{"formula": "NbReSi", "sg": "P-62m", "case": "(10-10) surface", "xc": "r2SCAN", "workfunction [eV]": 4.49}
{"formula": "La5Zr3N8", "sg": "R-3m", "case": "neutral N vacancy", "xc": "r2SCAN", "ΔM_tot per vacancy [μB]": 1.17}
{"formula": "L10 CuAu", "sg": "P4/mmm", "case": "(201) surface", "xc": "r2SCAN", "E_surf [J m-2]": 1.26}
{"formula": "orthorhombic Sb₂Se₃", "sg": "No. 62", "xc": "DD-r²SCANH with spin-orbit coupling", "computed band gap [eV]": 1.28, "measured": "band gap = 1.2 eV (orthorhombic, 0 K, approximate)"}
{"formula": "tetragonal PbB₂Se₄(201) surface", "sg": "No. 97", "xc": "r2SCAN", "valence band maximum below the vacuum level [eV]": 5.57}
{"formula": "Li2AgSn2", "sg": "I41/amd", "case": "(103) surface", "xc": "r²SCAN+rVV10", "workfunction [eV]": 3.84}
{"formula": "Cs2Te2", "sg": "Pbam", "xc": "r2SCAN", "computed band gap [eV]": 1.32}
{"formula": "monoclinic Zn₂CoTeO₆", "sg": "No. 15", "xc": "r²SCAN+U", "G [GPa]": 54, "modulus of elasticity in tension [GPa]": 146}
{"formula": "YZrCo7", "sg": "R-3m", "case": "(11-29) surface", "xc": "r2SCAN", "E_surf [J m-2]": 2.11}
{"formula": "monoclinic LiPbI₃", "sg": "No. 11", "xc": "r2SCAN", "mean atomic volume [Å^3/atom]": 40.7}
{"formula": "monoclinic BaW₂O₆", "sg": "No. 12", "xc": "a search for hops corrected in HSE06 (with a learned potential, which alone relaxed some or all structures)", "HSE06 diffusion barrier for interstitial copper along the most favourable path [eV]": 0.337}
{"formula": "cubic Co₃O₄", "sg": "No. 227", "xc": "r2SCAN", "highest magnetic moment on any atom [μB]": 2.35, "Js [T]": 0.00, "ferromagnetic stabilization energy relative to the lowest competing magnetic order [meV per magnetic atom]": -25, "measured": "ordered moment = 3.26 μB (spinel, powder, for Co, 4.2 K, neutron diffraction)"}
{"formula": "tetragonal YZrPd₆", "sg": "No. 123", "xc": "r2SCAN", "compression modulus [GPa]": 159}
{"formula": "SrPO3F", "sg": "P21/c", "xc": "HSE06", "remark": "without LO-TO splitting", "highest-frequency Γ mode without LO–TO splitting [1/cm]": 1213, "measured": "highest zone-centre phonon = 1192 cm⁻¹ (powder, ATR infrared spectroscopy)"}
{"formula": "hexagonal LiMnP₃O₉", "sg": "No. 188", "xc": "r²SCAN+U", "mean atomic volume [Å^3/atom]": 12.3}
{"formula": "tetragonal ZrGaGe", "sg": "No. 141", "xc": "r2SCAN", "compression modulus [GPa]": 111}